Computed values

* rhombohedral CoNiRhIr in R3m: r2SCAN field gradient Vzz (Co) -1.13 ×10²¹ V/m², field gradient's asymmetry (Co) 0.00, quadrupole coupling size (Co) 11.4 MHz, highest NQR line (Co) 2.45 MHz, field gradient Vzz (Ni) 1.64 ×10²¹ V/m², field gradient's asymmetry (Ni) 0.00
* Na2Pb(CO3)2 in R-3: r2SCAN + spin-orbit coupling valence spin splitting 0.00 meV, valence spin splitting coefficient α 0.00 eV Å, conduction spin splitting 0.00 meV, conduction spin splitting coefficient α 0.00 eV Å
* monoclinic Rb3Pb2PaSe6 in C2/m: r2SCAN+rVV10 formation energy -1.32 eV/atom
* monoclinic V2Mo8Al in C2/m: r2SCAN plasma frequency 3.24 eV, rms Fermi velocity 2.96 ×10⁵ m/s, resistivity times mean free path 15.3 ×10⁻¹⁶ Ω m², lowest plasma frequency 3.04 eV, highest plasma frequency 3.48 eV, resistivity times mean free path along best axis 13.2 ×10⁻¹⁶ Ω m²
* orthorhombic ZrAuGe in Pnma: r2SCAN electrons per atom (filled shells, Ge 4p) 3.2, band centre from the Fermi level (filled shells, Ge 4p) -3.93 eV
* orthorhombic W2MoAl in Ama2: r2SCAN unscreened plasma energy of free electrons 4.46 eV, least unscreened plasma energy over polarisations 4.27 eV, lowest plasmon 22.13 eV, sunlight absorbed by an opaque piece 40 %, daylight through a 10 nm film 14 %, width of hyperbolic range 0.00 eV
* rhombohedral Cs2UTe3O12 in R-3m: r2SCAN sizes of spin moments (with spin-orbit coupling, U) 0.87 μB, net spin moment (with spin-orbit coupling) 1.06 μB per formula unit
* Tl2Ca2O5 in Cmc21: r2SCAN mean Bader charge (Tl) 1.49 e, mean Bader charge (Ca) 1.59 e, mean Bader charge (O) -1.23 e
* Ba2RuAgN in P4/mmm: r2SCAN+rVV10 nearest neighbours (Ru–N) 1.89 Å, nearest neighbours (Ba–N) 2.87 Å, nearest neighbours (Ba–Ag) 3.44 Å
* poitevinite (CuSO4·H2O): r2SCAN+rVV10 volume 9.6 Å³/atom; vs observed: volume = 9.69 Å³/atom (100 K, diffraction)
* cubic Ba3BiI3 in Pm-3m: r2SCAN shifted to the HSE06 gap + spin-orbit coupling direct absorption at 589 nm 11 per μm, efficiency of an ideal solar cell 0.5 μm thick by direct absorption 26.8 %
* C14H4O6 in P21/c: r2SCAN+rVV10 electron mass (along b) 0.81 m_e, electron mass (along a) 1.3 m_e